Calculated properties

When rhombohedral Cs3Sc8Zr4O8N8 (R-3m) is calculated with r²SCAN+rVV10, the formation energy is -2.66 eV/atom. When monoclinic CeTe2I2 (C2/m) is calculated with r²SCAN+rVV10 (remark: the magnetic order is undecided), the highest magnetic moment on any atom is 0.68 μB and the μ_0M_s is 0.00 T. We ran r2SCAN meta-GGA on monoclinic K2Zn(SeO4)2·6H2O (P21/c) and found that its electron polaron level depth (E_CBM − ε_pol) is 3.94 eV and its energy gain on self-trapping of an excess electron is 1.39 eV. We ran r²SCAN+rVV10 on monoclinic CsRbAgNbS4 (C2/c) and found that its net spin moment is 0.00 μB/atom. When orthorhombic magnesium silicon arsenide (Pna21) is calculated with r²SCANh, the calculated band gap is 2.23 eV. Measurements on MgSiAs2 (I-42d) find an optical gap of 1.83 eV (at an unstated temperature). When monoclinic Dy3CdO2(BH4)2Br4F (Pm) is calculated with r²SCAN+rVV10, the mean atomic volume is 14.5 Å³/atom. When LiBaSb (P63/mmc) is calculated with HSE06 hybrid DFT, the calculated band gap is 1.29 eV. We ran r²SCAN+rVV10 on CuTe (P3m1) and found that its K0 is 44 GPa. When triclinic Ni7RhAs7Se8S (P1) is calculated with r2SCAN meta-GGA, the formation energy is -0.34 eV/atom. We ran r2SCAN meta-GGA on orthorhombic BaAc2Al2TiO9 (Cmmm) and found that its formation energy is -3.52 eV/atom. When Na2Ba3Bi2Zn2Zr2O7 (I4/mmm) is calculated with HSE06 hybrid DFT (remark: without spin-orbit coupling), the calculated band gap is 0.57 eV. We ran r²SCAN+rVV10 on hexagonal Zr3Te4 (P63/m) and found that its mean atomic volume is 30.0 Å³/atom. We ran r²SCAN+rVV10 on the (001) surface of Ba3NiScSiO4 (P4/nmm) (no spin) and found that its work function is 1.33 eV. We ran the study of a defect (r²SCAN, against HSE06's band edges) on a nickel substitutional on germanium in tetragonal ZnAl2GeN4 (I-42m) and found that its defect formation energy (DFE) with EF at the center of the band gap, under defect-favoring growth conditions is 4.50 eV. We ran DFT (PBEsol) on cubic Ni4GaSi7 (P-43m) and found that its K0 is 156 GPa. When orthorhombic MgNiIr (Imma) is calculated with r2SCAN meta-GGA, the K0 is 176 GPa. We ran r2SCAN meta-GGA on the (11-20) surface of K4Li3Tl2Ga3F18 (P-3m1) and found that its specific surface energy is 0.41 J/m^2. When monoclinic GeSi7 (P21) is calculated with r²SCAN+rVV10, the crystal density is 2.72 g/cm³, the energy above the convex hull of competing phases is 35 meV atom⁻¹ and the cohesive energy is 4.69 eV/atom. We ran r2SCAN meta-GGA on tetragonal BaPtZn (P4/nmm) and found that its formation energy is -0.69 eV/atom. When rhombohedral LiTaTeO6 (R3) is calculated with r2SCAN meta-GGA, the net spin moment is 0.00 μB/atom. We ran r2SCAN meta-GGA on BaScON (P4/nmm) and found that its formation energy is -2.39 eV/atom. When hexagonal Hf7N (P63/mmc) is calculated with r2SCAN meta-GGA, the crystal density is 13.26 g/cm³, the energy above the convex hull of competing phases is 45 meV atom⁻¹, the cohesive energy is 6.65 eV/atom and the Fermi-level density of states is 0.72 per eV per atom. When Nb2SbSe2 (P21/m) is calculated with r²SCAN+rVV10, the net spin moment is 0.00 μB/atom. We ran r²SCAN+U+rVV10 on rhombohedral Cd2In2Se5 (R3m) and found that its K0 is 44 GPa.